Calculated properties

According to r2SCAN meta-GGA, AuC2GaMn6 [P4/mmm, #123] (under biaxial strain of -0.5% in the (100) plane) has a N(E_F) of 0.428 states/eV per atom, a DOS spin polarization near E_F of -32.41 % and a maximum spin magnetic moment on a single atom of 2.985 Bohr magnetons. As measured, GeMgO3 (C2/c) has a volume of 10.88 Å³/atom (293 K, diffraction). At the GGA-PBEsol level, CaIrO3-type GeMgO3 shows an average volume per atom of 9.2 Å^3/atom.